Simulation summary

BaIrSiO₆ in P312, +2% strain along [112̄0], no Poisson relaxation; hybrid DFT (HSE06) (remark: doubtful); computed band gap 0.95 eV
In₄Al₃P₆As in R3m; HSE12; computed band gap 2.07 eV
Cs₂PbF₆ in P3̄m1; hybrid DFT (HSE06); computed band gap 5.89 eV
LiScSn₂O₆ in R3, -1.2% axial strain in the [0001] direction; hybrid DFT (HSE06); computed band gap 4.50 eV
La₂PdAgGe₂ in P6̄m2; HISS; computed band gap 0.00 eV
Li₃Tl₂Br₅ in C2/m, ε_biax = +0.5% in the (001) plane; DD-r2SCANH+SOC; computed band gap 4.74 eV
PbLa₂TiO₆ in R3̄; r2SCANh; computed band gap 3.00 eV
ordered Sc₀.₅In₀.₅N in R3̄m, at p = 9 GPa; revTPSS; computed band gap 1.92 eV
CSe2 in C2221; hybrid DFT (HSE06); computed band gap 1.59 eV
Mo₂PtRh in P4/mmm; hybrid DFT (HSE06); computed band gap 0.00 eV
Ba₂Ga₂TaNbO₁₀ in P1̄, biaxially strained by +2.4% in the (001) plane, cell otherwise fixed; r2SCAN+SOC; computed band gap 3.47 eV
cooperite (platinum monosulfide); optB86b-vdW; computed band gap 0.35 eV; vs lab value: band gap = 1.4 eV (powder, diffuse reflectance)
KRbLaYTe₃S in Pm; DFT-PBEsol; computed band gap 1.41 eV
HfZr5N2 in C2; hybrid DFT (HSE06); computed band gap 0.00 eV
AgCuAl2Te4 in I-4, +1% biaxial strain in the (100) plane; GW (G0W0@HSE06); computed band gap 2.26 eV
Ti3AlN in P4/mbm; WC; computed band gap 0.00 eV
TiAs₂O₆F₂ in P3̄; HSE06+D3; computed band gap 5.07 eV
CuSn₂GaO₄ in C2/m; HSE12s; computed band gap 1.83 eV
LaLuCu₂O₂Se₂ in P4mm, ε_biax = +1% in the (100) plane; r2SCANh; computed band gap 2.06 eV
CuCd₂GaSe₄ in I4̄2m, cell parameters taken from CuHg₂GaSe₄; evGW0@r2SCAN; computed band gap 0.75 eV
Pd2Tl3 in P-3m1, -2.4% biaxial strain in the (10-10) plane; optB88-vdW; computed band gap 0.00 eV
TiGe2O6 in P-31m, on the lattice of ZrGe2O6; hybrid DFT (HSE06); computed band gap 3.44 eV
baddeleyite (zirconium oxide), at p = 5 GPa; HSE03; computed band gap 5.13 eV; vs lab value: ZrO2 (P21/c) at ambient pressure: band gap = 5.5 eV
LiS₈ in C2/m; HSEsol; computed band gap 0.00 eV
Ca₃In₂Al in Cmmm; DFT-PBEsol; computed band gap 0.00 eV
AuGaTe₂ in P1, ε_biax = +0.5% in the (001) plane; r2SCAN+D3(BJ); computed band gap 0.51 eV
ordered Mg₀.₅Zn₀.₅S in I4̄2d; DFT (LDA); computed band gap 2.74 eV
Mo₄InC₂As in P6̄m2, cell parameters taken from V₄InC₂As; hybrid DFT (HSE06); computed band gap 0.00 eV
CuNi3Al4 in Cmmm; DFT (LDA); computed band gap 0.00 eV
Al4P2AsSb in Pmm2; hybrid DFT (HSE06); computed band gap 1.14 eV
B₅As₂Sb₃ in Imm2; r2SCAN+rVV10; computed band gap 0.76 eV
In₂AlGaB₂N₆ in P1, at p = 1.5 GPa; BLYP; computed band gap 1.79 eV